{"compound": "Cd₂STe", "space_group": "P3m1, no. 156", "system": "point defect In_Cd (next to 3 S and 1 Te), +3% biaxial strain in the (0001) plane (indexed on the ordered cell), 1 in 18", "method": "PBEsol", "theoretical widest gap near the Fermi level [eV]": 0.327, "theoretical gap between filled and empty levels [eV]": 0.000}
{"compound": "NbW₂MoSe₈", "space_group": "Pmm2, no. 25", "system": "point defect V_Se× (next to 2 Nb and 1 W), 24 atoms per supercell", "method": "PBEsol", "density of states within about 0.4 eV of the Fermi level [states/eV per atom]": 0.195}
{"compound": "alpha-Hf", "system": "(101̄0)-oriented surface, thickness t = 8.2 Å", "method": "revPBE", "theoretical band gap [eV]": 0.00, "measured": "bulk Hf (P63/mmc): band gap = 0 eV (a metal, no gap)"}
{"compound": "Ga2NAs", "space_group": "P3m1", "system": "(11-20) surface, 3.6 Å film", "method": "PBE", "electron affinity [eV]": 3.26}
{"compound": "HfZrTi2O8", "space_group": "P1", "method": "GW (G0W0@PBE)", "theoretical band gap [eV]": 4.56}
{"compound": "β-NiAs₂", "system": "(010)-oriented surface, thickness t = 5.8 Å", "method": "PBEsol", "surface energy [J/m2]": 1.23}
{"compound": "Ti₃C₂F", "space_group": "P4̄m2, no. 115", "system": "point defect N_C, doped with 12.5% nitrogen", "method": "PBEsol", "lattice constant a [Å]": 2.901, "lattice constant c [Å]": 7.885, "mean distance from the doped site to its 6 nearest neighbours [Å]": 2.181, "change in volume per atom [%]": -1.579}
{"compound": "Ge2SnN4", "space_group": "Pm", "method": "PBEsol", "mean distance from Sn to its 4 nearest neighbours [Å]": 2.011}
{"compound": "SnSiC₂", "space_group": "R3m, no. 160", "method": "GLLB-SC", "electron effective mass [m_e]": 0.33}
{"compound": "YScAlN3", "space_group": "P3m1", "system": "(11-20) surface, 9.5 Å film", "method": "PBEsol", "ionization potential [eV]": 3.21}
{"compound": "Hf₃S₄Se₂", "system": "point defect V_Se× in a sheet, 27-atom supercell, referenced to the pure elements", "method": "r²SCAN", "remark": "doubtful", "formation energy [eV]": 3.76}
{"compound": "B₄NP₃", "space_group": "Pmm2, no. 25", "system": "point defect V_P× (site 2 of 2), 32 atoms per supercell", "method": "PBEsol", "remark": "doubtful: the moment doesn't fit the electron count, so bands are partly filled on this k-mesh", "net spin moment of the cell [μB]": 0.851, "largest spin moment on one atom [μB]": 0.131}
{"compound": "CuPt-ordered InAlP₂", "space_group": "R3m, no. 160", "system": "point defect Si_In, on 1 of 7 sublattice sites", "method": "PBE+D3", "theoretical widest gap near the Fermi level [eV]": 1.406, "theoretical gap between filled and empty levels [eV]": 0.000, "measured": "In0.5Al0.5P (zincblende random alloy, F-43m): smallest direct gap = 2.6 eV (film, low-temperature optical absorption)"}
{"compound": "InAlSb₂", "space_group": "P3m1, no. 156", "system": "(112̄0)-oriented surface, thickness t = 4.5 Å", "method": "PBEsol", "ionization potential [eV]": 5.23}
{"compound": "cubic BaCl₂", "system": "(111)-oriented surface, thickness t = 4.3 Å", "method": "PBE", "surface energy [J/m2]": 0.18}
{"compound": "LiVF₄", "space_group": "I4₁/a, no. 88", "system": "(110)-oriented surface, thickness t = 5.1 Å", "method": "SevenNet-0 (machine-learned potential)", "surface energy [J/m2]": 0.28}
{"compound": "HfSe₂", "system": "ultrathin sheet", "method": "r2SCAN+rVV10", "theoretical band gap [eV]": 0.97}
{"compound": "Pt₂Sn₃", "space_group": "P6₃/mmc, no. 194", "system": "point defect V_Pt×, 30-atom supercell, Sn-rich conditions", "method": "PBEsol", "formation energy [eV]": 0.38}
{"compound": "BiAs", "space_group": "R3m", "system": "(11-20) surface, 16.7 Å film", "method": "PBE", "remark": "doubtful: it includes the strain energy of another functional's geometry", "surface energy [J/m2]": 0.40}
{"compound": "Co₂FeAl", "space_group": "Fm3̄m, no. 225", "method": "PBEsol", "volume [Å³/atom]": 11.1}
{"compound": "Ta₂O₅", "space_group": "Cmmm, no. 65", "system": "(110)-oriented surface, thickness t = 11.1 Å", "method": "PBE", "electron affinity [eV]": 4.07, "measured": "Ta2O5 (phase not stated): electron affinity = 3.2 eV"}
{"compound": "ZrSi2-type HfGe₂", "system": "point defect V_Ge× (6-fold site), 30-atom supercell, Ge-rich conditions", "method": "PBEsol", "formation energy [eV]": 1.03}
{"compound": "TaWO₄", "space_group": "Cmmm, no. 65", "method": "PBE", "lattice constant a [Å]": 7.042, "lattice constant b [Å]": 7.086, "lattice constant c [Å]": 2.784, "density [g/cm³]": 10.25, "mean distance to the nearest neighbour [Å]": 2.007, "shortest distance between two atoms [Å]": 1.989}
{"compound": "BeFeCoSi", "space_group": "F-43m", "system": "(110) surface, 9.4 Å film", "method": "PBEsol", "remark": "doubtful", "work function [eV]": 5.02}
{"compound": "WSSe", "space_group": "P3m1, no. 156", "system": "ultrathin sheet, 1-layer slab", "method": "r2SCAN+D3(BJ)", "electron effective mass [m_e]": 0.33}
{"compound": "SnS₂", "system": "point defect S_Sn× in a sheet, 36 atoms per supercell", "method": "PBEsol", "electron affinity [eV]": 5.26}
{"compound": "Fe6PbBi", "space_group": "P-6m2", "method": "PBEsol", "density of states within about 0.4 eV of the Fermi level [states/eV per atom]": 0.649, "spin polarisation near the Fermi level [%]": -9.46, "largest spin moment on one atom [μB]": 2.445}
{"compound": "In3Ga2As4Sb", "space_group": "Imm2", "system": "(100) surface, 8.5 Å film", "method": "r²SCAN", "ionization potential [eV]": 4.95}
{"compound": "BiSbTe₃", "space_group": "P2₁/m, no. 11", "system": "ultrathin sheet, 2-layer stack", "method": "LDA", "electron affinity [eV]": 4.68}
{"compound": "Hf₄Zr₄SiCN₆", "space_group": "P2/m, no. 10", "method": "PBE", "mean distance from C to its 6 nearest neighbours [Å]": 2.368, "mean distance from Si to its 6 nearest neighbours [Å]": 2.530}
{"compound": "hexagonal ZrRuP", "system": "point defect As_P (next to 3 Ru and 6 Zr), doped with 11.1% arsenic", "method": "PBEsol", "density of states within about 0.4 eV of the Fermi level [states/eV per atom]": 0.528}
{"compound": "tetragonal YPO₄", "system": "(110)-oriented surface, thickness t = 12.2 Å", "method": "LDA", "ionization potential [eV]": 7.64}